First-principles data

crystal & symmetry & system & method & remark & result & experimental value \\
\hline
Ag$_2$S$_4$SnSr & I222, no. 23 & [010] axis strained uniaxially by -1.6% & HSE & - & atomic volume 24 Å^3/atom & - \\
HgPb$_3$Te$_4$ & R$\bar{3}$m, no. 166 & - & GFN1-xTB (tight binding) & doubtful: the cell is unstable against strain in DFT & C$_{44}$ 81.18 GPa; isotropic Poisson ratio (VRH) 0.300; polycrystalline P-wave velocity 3.886 km/s; aggregate shear-wave velocity V$_S$ 2.078 km/s; Debye temperature from elastic wave velocities 223.8 K & - \\
F$_2$GaO$_8$P$_2$Sr$_2$ & P2$_1$/c, no. 14 & +1.5% biaxial strain parallel to (001) & GGA-PBEsol & - & lowest optical-branch frequency at the BZ center (negative for an imaginary mode) 58.60 cm-1 & - \\
sodium bismuth sulfide (NaBiS$_2$) & R$\bar{3}$m, no. 166 & with the lattice vectors of AgBiS$_2$ & PBEsol+D3 & - & calculated bandgap energy 1.3 eV & NaBiS2 (alloy, Fm-3m): band gap = 1.4 eV (nanostructure, optical absorption) \\
CFe$_2$SnW & P4/mmm, no. 123 & +1% biaxial strain parallel to (001) & HSE & - & calculated bandgap energy 0.0 eV & - \\
AlB2-type CrB2 & P6/mmm & - & r²SCAN & - & C$_{12}$ 135.4 GPa; C$_{13}$ 102.2 GPa; C$_{33}$ 397.3 GPa; C$_{44}$ 168.9 GPa; largest atomic spin magnetic moment 2.169 Bohr magnetons; isotropic Poisson ratio (VRH) 0.188 & C12 = 117.3 GPa (single crystal, 300 K, rectangular parallelepiped resonance), C13 = 119.7 GPa (single crystal, 300 K, rectangular parallelepiped resonance), C33 = 343.3 GPa (single crystal, 300 K, rectangular parallelepiped resonance), C44 = 143.1 GPa (single crystal, 300 K, rectangular parallelepiped resonance), ordered moment = 0.5 μB (for Cr, in a cycloidal order, by neutron scattering, on a very thin sample), Poisson's ratio = 0.206 (single crystal, 300 K, rectangular parallelepiped resonance) \\
Mo$_2$Se$_6$W & P$\bar{6}$m2, no. 187 & +3% biaxial strain parallel to (0001) & HSE06+D3 & - & electron band mass 0.56 mₑ & - \\
Co$_5$MgZr$_4$ & P4/mmm, no. 123 & - & LDA & doubtful & magnetization M 0.0 μ_B/atom & - \\
Cd$_2$Fe$_3$In & P4/mmm, no. 123 & - & LDA & - & lowest optical-branch frequency at the BZ center (negative for an imaginary mode) 75.00 cm-1 & - \\
Hf$_2$SSe & P$\bar{3}$m1, no. 164 & - & MACE-MPA-0 (machine-learned potential) & - & ΔE$_f$ -1.2 eV per atom & - \\
lead(II,IV) oxide (Pb$_3$O$_4$) & Pbam, no. 55 & [100] axis strained uniaxially by -0.5% & r²SCAN+rVV10 & - & electron band mass 0.55 mₑ & - \\
Ca2SnO4 & I4/mmm & at 16 GPa & r²SCAN & doubtful: two programs disagree under PBEsol & compression modulus 204 GPa & Ca2SnO4 (orthorhombic Pb2PtO4-type, Pbam): bulk modulus = 125 GPa (300 K, high-pressure synchrotron powder XRD) \\